Simulation summary

HSE06 hybrid DFT gives In15ReSe16S8 [P1] a calculated energy band gap of 1.4 eV.
Experiment gives Ba0.5Sr0.5TiO3 (alloy, Pm-3m) an optical gap of 3.2 eV (film, spin-coated at 8000 rpm on Si, annealed at 850 C, Tauc plot from reflectance). HSE06 hybrid DFT predicts that BaSrTi2O6 [P4/mmm] has a calculated energy band gap of 3.3 eV.
DD-r2SCANH with spin-orbit coupling predicts that CsLaCdTe3 [Cmcm] has a calculated energy band gap of 2.7 eV.
GW (G0W0@r2SCAN) gives Ag8Hf4(AsO4)(PO4)7 [P1] (start: r²SCAN) a calculated energy band gap of 4.3 eV.
HSE06 hybrid DFT gives FeSi15(CN2)8N16 [P1] a calculated energy band gap of 0.9 eV.
HSE06 hybrid DFT predicts that Zr3SnO8 [P-43m] has a calculated energy band gap of 5.8 eV.
r2SCAN meta-GGA gives CuHg2BSe4 [I-42m] a calculated energy band gap of 0.1 eV.
r2SCAN meta-GGA predicts that TiVB2 [Amm2] has a calculated energy band gap of 0.0 eV.
HSE06 hybrid DFT gives La2MgPdO6 [P21/c] a calculated energy band gap of 3.5 eV.
r2SCAN meta-GGA gives ullmannite-type IrSbSe a calculated energy band gap of 1.5 eV.
r2SCAN meta-GGA predicts that AgMnF5 [C2/c] has a calculated energy band gap of 0.0 eV.
an optimally tuned hybrid with spin-orbit coupling gives CaAl2Si2-type BaMg2As2 [P-3m1] a calculated energy band gap of 1.8 eV.
HSE06 hybrid DFT gives AgPtPS2 [Cmc21] a calculated energy band gap of 0.9 eV.
When Bi2O2(TeO3) (Aem2) is measured, the band gap is 3.21 eV. HSE06 with spin-orbit coupling predicts that smirnite (Bi2O2(TeO3)) has a calculated energy band gap of 3.1 eV.
As measured, Si3N4 (amorphous) has a band gap of 5.0 eV (approximate value). r2SCAN meta-GGA gives beta-Si3N4 [P63/m] a calculated energy band gap of 5.0 eV.
r2SCAN+rVV10 gives LaBiSb [P4/nmm] a calculated energy band gap of 0.0 eV.